Calculated properties

PET-OMat-S (machine-learned potential) predicts that Cd3Y2In3 [P-6m2] (remark: without LO-TO splitting) has an ω_max(Γ) of 162 1/cm.
PBEsol gives siderite (FeCO3) [R-3c] (on the lattice of MnCO3) an average nearest-neighbor distance of 1.473 angstrom and a mean Fe-site bond distance (CN = 6) of 2.170 angstrom.
rSCAN gives niobium nitride (NbN) [Fm3̄m, no. 225] (remark: doubtful: it includes the strain energy of another functional's geometry) a total energy with respect to the I41md structure of 195.5 meV/atom.
PBE+U gives RuGdGeSi [Immm, no. 71] a largest atomic spin magnetic moment of 6.910 μB.
PBE0@PBE predicts that SrPbAsI [Pmm2] has a calculated energy band gap of 1.34 eV.
PBE predicts that a nanosheet of indium gallium selenide (InGaSe₃) (ΔL/L0 = +2% along the in-plane direction orthogonal to a shortest lattice vector, other dimensions clamped) has an E_strained − E_unstrained of 2.348 meV/atom and a uniaxial stress as force per unit width (positive for tension) of 1.422 N/m.
PBE gives TiSiC2 [P3m1] (P3m1 order with 38% unlike pairs) a ρ of 3.508 g/cm^3, an average nearest-neighbor distance of 1.937 angstrom, a length of lattice vector a of 3.217 angstrom and a cell length c of 21.12 angstrom.
SevenNet-l3i5 (machine-learned potential) predicts that PbZn₂GeO₆ [R3, no. 146] has a volume per atom of 11.5 A^3/atom.
PBEsol predicts that a nanosheet of SnGeBi₄Se₄Te₄ (remark: doubtful) has an ionisation energy of 4.94 eV.
PBE predicts that calcium cadmium fluoride (Ca₃CdF₈) [Cmmm, no. 65] (-3% strain applied along the [001] axis) has a calculated energy band gap of 5.05 eV.
PBE gives ordered Hf₀.₅Ti₀.₅O₂ [I4₁/amd, no. 141] a calculated energy band gap of 1.45 eV. As measured, Hf0.5Ti0.5O2 (orthorhombic, Pbcn) has an optical gap of 3.42 eV (nanostructure, nanocrystalline sputtered film, allowed indirect transition, optical transmission).
PBEsol gives hcp Ru [P63/mmc] a volume per atom of 13.3 A^3/atom. In experiments on it, the volume is 13.57 Å³/atom (diffraction).
PBE+D3(BJ) predicts that molybdenum rhenium sulfide (Mo₃ReS₈) [Imm2, no. 44] (biaxial ε∥ = +1%, (001) plane) has a maximum first-shell bond length around rhenium of 2.407 angstrom and a lattice strain perpendicular to the (001) planes of -0.282 %.
PBE predicts that ScBaGeH [P6̄m2, no. 187] has an incompressibility of 45 GPa.
r2SCAN+rVV10 gives cubic GeTe [Fm-3m] a volume per atom of 26.4 A^3/atom. In the lab, it shows a volume of 27.27 Å³/atom (diffraction).
RPBE gives WSiC₂ [P3m1, no. 156] an electronic density of states near the Fermi level (within about 0.4 eV) of 0.409 states/eV per atom.
r2SCAN gives strontium tantalum niobium carbide (SrTaNb₂C₆) [Cm, no. 8] (biaxial ε∥ = -2.4%, (010) plane) a calculated energy band gap of 0.00 eV.
r2SCAN gives a nanosheet of Sn₂CO₂ (biaxial strain ε∥ = +6%) (remark: without LO-TO splitting) an ω_max(Γ) of 649 1/cm.
PBE gives lanthanum bismuth scandium oxide (LaBiSc₂O₆) [P3m1, no. 156] (under 2.5 GPa) a volume per atom of 13.7 A^3/atom.
PW91 predicts that LaMnZn₂ intermetallic [P4/mmm, no. 123] (NSP calculation) has an electronic density of states near the Fermi level (within about 0.4 eV) of 1.501 states/eV per atom.
PBE+D3(BJ) gives O1-NiO₂ (biaxial ε∥ = -1.5%, (0001) plane) (remark: doubtful) an average ε∞ of 12.30.
MACE-MPA-0 (machine-learned potential) predicts that manganese iron niobium oxide (Mn₂FeNbO₆) [R3, no. 146] (remark: not the ground state) has a volume per atom of 11.8 A^3/atom.
revPBE gives fcc Cu an electronic density of states near the Fermi level (within about 0.2 eV) of 0.308 states/eV per atom and a ⟨vF⟩ of 10.76 10⁵ m/s.
PBEsol predicts that B2 GdAg [Pm3̄m, no. 221] (remark: doubtful) has an electronic density of states near the Fermi level (within about 0.2 eV) of 1.087 states/eV per atom and a DOS spin polarization near EF of -14.12 %.
LDA predicts that Ni₄AuCuSn₂ intermetallic [R3̄m, no. 166] has an electronic density of states near the Fermi level (within about 0.2 eV) of 0.543 states/eV per atom.
PET-MAD-S 1.6 (machine-learned potential) predicts that ordered Hf₀.₅Zr₀.₅N [P4/mmm, no. 123] (ε_biax = +1.6% in the (001) plane, all other strains zero) has a lowest optical phonon frequency at Γ (imaginary shown as negative) of 144.0 1/cm.
PBEsol gives layered hexagonal ScN (-1% strain applied along the [0001] axis) (remark: without LO-TO splitting) an ω_max(Γ) of 512 1/cm. In the lab, ScN (Fm-3m) shows a highest zone-centre phonon of 340.7 cm⁻¹ (film, spectroscopic ellipsometry).
ADP (force field) predicts that ZrNb₅ intermetallic [P2/m, no. 10] (-0.75% strain applied along the [010] axis) has a volume per atom of 18.5 A^3/atom.
SevenNet-0+D3(BJ) (machine-learned potential) predicts that rubidium lutetium selenide (RbLuSe₂) [R3̄m, no. 166] (-1.5% strain applied along the [0001] axis) has a volume per atom of 28.7 A^3/atom. Measurements on unstrained RbLuSe2 (R-3m) find a volume of 29.06 Å³/atom (153 K, diffraction).
PBE+rVV10L gives gold indium chromium sulfide (AuInCr₄S₈) [F4̄3m, no. 216] (in the ferromagnetic phase) a net magnetic moment μ of 0.85 μB/atom.
PBE gives NiO [R-3m] (+5.4% shear strain between [11-20] and [1-100]) a net magnetic moment μ of 0.00 μB/atom.
PBEsol predicts that lanthanum silver gold oxide (La₃AgAu₂O₆) [C2/m, no. 12] (remark: doubtful) has an electron effective mass m* of 0.53 m_0.